compound & space group & case & experimental value & functional & remark & result \\
\hline
ordered HgSe$_{0.75}$S$_{0.25}$ & P$\bar{4}$3m, #215 & - & - & PBE+D3(BJ)+U & - & theoretical band gap 0.00 eV \\
Li2TaAsO6 & P4/m & - & - & BLYP+U & doubtful & hole mass (harmonic mean over directions) 1.962 m_e \\
CdZnTe2 & R3m & - & - & Stillinger-Weber (force field) & - & volume 31.0 Å³/atom \\
CdBi4Te7 & P-3m1 & - & - & GFN1-xTB (tight binding) & - & volume 29.9 Å³/atom \\
Cs$_2$MnFeS$_4$ & Imm2, #44 & - & - & PET-OMat-S (machine-learned potential) & not the ground state; without LO-TO splitting & highest zone-center phonon frequency 408 cm-1 \\
ScNbC2 & P4/mmm & - & - & PBE & - & density of states within about 0.2 eV of the Fermi level 0.176 states/eV per atom; mean Fermi velocity 4.637 10⁵ m/s \\
ordered Hg$_{0.5}$Zn$_{0.5}$S & P4/mmm, #123 & - & - & PET-OMAD-S (machine-learned potential) & - & shear modulus (Hill average) 32.81 GPa; Young's modulus (Hill average) 87.13 GPa; elastic constant C11 128.0 GPa; elastic constant C12 63.26 GPa; elastic constant C13 60.76 GPa; elastic constant C33 132.6 GPa \\
Ti3NbSi2Ge2 & Pmmm & at 4 GPa & - & r2SCAN & - & lattice constant a 3.612 Å; lattice constant b 4.486 Å; lattice constant c 7.474 Å; density 6.004 g/cm³; mean distance to the nearest neighbour 2.590 Å; shortest distance from Ti to its first shell of neighbours 2.567 Å \\
YSc$_2$AlN$_4$ & Cm, #8 & -1.5% biaxial strain in the (100) plane & - & r2SCAN & - & theoretical smallest direct gap 1.688 eV \\
La$_2$AgPbSb$_4$ & P$\bar{4}$m2, #115 & - & - & LAK & - & density of states within about 0.2 eV of the Fermi level 0.264 states/eV per atom \\
Sn$_3$SSe$_5$ & P3m1, #156 & - & - & PBE+D3(BJ) & - & density 5.792 g/cm³; mean distance to the nearest neighbour 2.697 Å; lattice constant a 3.806 Å; lattice constant c 17.90 Å; mean distance from the Sn site to its 6 nearest neighbours 2.702 Å \\
YInFe2O6 & R32 & - & - & SevenNet-0 (machine-learned potential) & - & lowest optical phonon at the zone centre (negative if imaginary) -146.7 cm⁻¹ \\
TiWAl$_2$ & Pmmm, #47 & +6.75% shear strain between [001] and [010] & - & PET-OMat-S (machine-learned potential) & - & energy relative to the unstrained cell 22.63 meV/atom; shear stress 6.797 GPa \\
karrooite (MgTi2O5) & Cmcm & - & formation enthalpy -2509 kJ/mol (298 K, NIST-JANAF thermochemical tables) & PBEsol & - & formation energy -3.11 eV/atom \\
Rb$_2$Pd$_3$Te$_4$ & Fddd, #70 & - & - & PET-MAD-S 1.6 (machine-learned potential) & - & formation energy -0.73 eV/atom \\
lithium aluminum disulfide & P3m1, #156 & +3% biaxial strain in the (0001) plane, other dimensions held & - & PET-OMat-S (machine-learned potential) & without LO-TO splitting & highest zone-center phonon frequency 533 cm-1 \\